Computed values

Compound, Space group, System, Theory, Remark, Result, experiment
AlBAs2, P-6m2, -, HSE06, -, calculated band gap 0.00 eV, -
tetragonal AlBN₂, No. 115, -3.6% biaxial strain in the (001) plane, LDA, without LO-TO splitting, highest zone-center phonon frequency 1004 cm-1, -
tetragonal Cs₂AgInCl₆, No. 123, on the lattice of Cs2AgGaCl6, PBEsol, -, mean distance to the nearest neighbour 2.694 Å; mean distance from the In site to its 6 nearest neighbours 2.506 Å, -
tetragonal NbWO₅, No. 107, -, PBE, -, volume 18.7 Å³/atom, -
BiSbTe3, -, sheet, PBEsol, -, lattice constant a 4.277 Å; lattice constant b 7.438 Å; mean distance to the nearest neighbour 3.017 Å; height between the outermost atoms 7.460 Å; shortest distance from Te to its first shell of neighbours 2.954 Å; longest distance from Te to its first shell of neighbours 3.200 Å, -
RbPb2I5, I4/mcm, -, PBE+D3(BJ), without LO-TO splitting, highest zone-center phonon frequency 111 cm-1, -
monoclinic Mg₁₀TlGa, No. 5, -, PBE, -, density of states within about 0.4 eV of the Fermi level 0.395 states/eV per atom, -
zinc-blende AlP, F-43m, -2.4% biaxial strain in the (110) plane, GFN1-xTB (tight binding), -, volume 20.8 Å³/atom, -
tetragonal ZnSnO₂, No. 99, -, PBE+D3, doubtful, mean electron effective mass 0.32 m_e, -
orthorhombic HfVSi₄, No. 38, at 20 GPa, PBE, -, volume 13.1 Å³/atom, -
orthorhombic In₃PAsSb, No. 44, -, r2SCAN, -, density 5.342 g/cm³; mean distance to the nearest neighbour 2.651 Å; lattice constant a 4.381 Å; lattice constant b 4.381 Å; lattice constant c 18.53 Å; mean distance from the In site to its 4 nearest neighbours 2.682 Å, -
B2 YZn, Pm-3m, -, WC, -, volume 21.7 Å³/atom, volume = 22.56 Å³/atom (diffraction)